{"compound": "Ba₂SbBr", "space_group": "#166", "method": "HSEsol", "computed minimum direct band gap [eV]": 1.490, "VRH shear modulus G [GPa]": 13.22, "isotropic Young's modulus in the Voigt–Reuss–Hill (VRH) scheme [GPa]": 33.35, "elastic modulus C11 [GPa]": 46.99, "elastic modulus C12 [GPa]": 16.41, "elastic modulus C13 [GPa]": 16.52}
{"compound": "Al₄NP₂As", "space_group": "#25", "method": "DFT (LDA)", "ΔHf [eV atom⁻¹]": -0.67}
{"compound": "Al₄In₂As₃P₃", "space_group": "#156", "method": "DFT-PBEsol", "computed Eg [eV]": 0.72}
{"compound": "ε-Ti₂N", "system": "-4.5% uniaxial deformation along [001]", "method": "GFN1-xTB (tight binding)", "average volume per atom [Å^3/atom]": 12.2, "experimental value": "unstrained Ti2N (P42/mnm): volume = 12.37 Å³/atom (diffraction)"}